First-principles data

| crystal | space group | case | functional | remark | result | experiment |
|---|---|---|---|---|---|---|
| Ge3Bi2Se2Te4 | R3m | - | rVV10 | - | frequency of the lowest Γ-point optical mode (negative values denote imaginary frequencies) 24.68 cm-1 | - |
| SrAgNiZn | R3m | - | GGA-PBEsol | - | θ_D^el 210.3 K | - |
| Hg5S2SeTe2 | C2/m | - | r2SCAN meta-GGA | - | average DOS within approximately ±0.2 eV of the Fermi level 0.374 states/eV per atom | - |
| BaAg2SiSTe3 | Cm | - | MACE-MPA-0 (machine-learned potential) | - | cell volume per atom 30.9 Å³/atom | - |
| Ir2AgAuSn8 | I4/mmm | +6.75% shear, axes [001] and [100] | HSE06 hybrid DFT | - | average DOS within approximately ±0.4 eV of the Fermi level 0.355 states/eV per atom; strain energy 8.286 meV per atom; stress in shear 1.608 GPa | - |
| CdZnSeTe | Pmm2 | ε_biax = +3% in the (001) plane | PET-MAD-S 1.6 (machine-learned potential) | - | strain energy 8.252 meV per atom; average in-plane normal stress (+ tensile, − compressive) 1.528 GPa | - |
| TaGaF6 | Fm-3m | - | r2SCAN+SOC | - | hole effective mass (harmonic mean over directions) 1.025 m₀ | - |
| LiCdPTe4 | I-4 | -2.4% uniaxial strain along [110], other dimensions held | HSE06 hybrid DFT | - | ⟨d_NN⟩ 2.546 Å; shortest center-to-vertex distance in the Cd coordination polyhedron 2.826 Å; longest Cd–neighbour distance in the first coordination sphere 2.831 Å | - |
| BiAuTe2 | R-3m | - | GGA-PBEsol | - | cell volume per atom 38.6 Å³/atom | - |
| YTlSSe | P-6m2 | - | HSE06 hybrid DFT | - | θ_D^el 218.3 K | - |
| TaNb2CN2 | Amm2 | - | GGA-PBEsol | - | B_0 327 GPa | - |
| RhIn2 | P4/mmm | - | GGA-PBEsol | without LO-TO splitting | top zone-centre optical mode 216 cm-1 | - |
| Ba2SeH2 | I4/mmm | - | r2SCAN+D3(BJ) | - | conduction-band effective mass 0.50 m₀ | - |
| Sr4CoAu | P4/mmm | - | SevenNet-0 (machine-learned potential) | - | cell volume per atom 36.6 Å³/atom | - |
| NbCoSi | F-43m | lattice parameters set to VCoSi values | MS2 | - | largest local magnetic moment (spin contribution) 0.000 μB | - |
| Zn3SSe2 | P31m | - | GGA-PBEsol | - | cell volume per atom 21.3 Å³/atom | - |
| c-boron monophosphide | - | ε_[110] = -2%, uniaxial | PBE0 | - | calculated minimum vertical band gap 4.724 eV; strain energy 6.293 meV per atom; tension-positive uniaxial stress -8.637 GPa | BP (F-43m): smallest direct gap = 4.25 eV (film, photo- and electroreflectance) |
| Mg2Ni4AsP3 | Amm2 | +1.8% shear strain between [100] and [001] | r2SCAN meta-GGA | - | frequency of the lowest Γ-point optical mode (negative values denote imaginary frequencies) 79.75 cm-1 | - |
| Pb3Hg2Se5 | R3m | - | optB88-vdW | - | cell volume per atom 36.8 Å³/atom | - |
| InB3P2As2 | Amm2 | - | r2SCAN meta-GGA | - | frequency of the lowest Γ-point optical mode (negative values denote imaginary frequencies) 59.23 cm-1 | - |
| TaNb | Fd-3m | - | r2SCAN meta-GGA | - | average DOS within approximately ±0.2 eV of the Fermi level 1.356 states/eV per atom; ⟨v_F⟩ 5.595 10⁵ m/s; Voigt–Reuss–Hill shear modulus 46.36 GPa; isotropic Young's modulus in the Voigt–Reuss–Hill (VRH) scheme 128.5 GPa; stiffness matrix element C11 262.8 GPa; stiffness matrix element C12 149.8 GPa | - |
| K4Br2IClF4 | Amm2 | - | r2SCAN meta-GGA | - | calculated band gap 2.20 eV | - |
| HfVBr6 | P-31m | - | optPBE-vdW | - | conduction-band effective mass 0.97 m₀ | - |
| Ba2AsI | R-3m | - | PET-MAD-S 1.6 (machine-learned potential) | - | cell volume per atom 42.1 Å³/atom | - |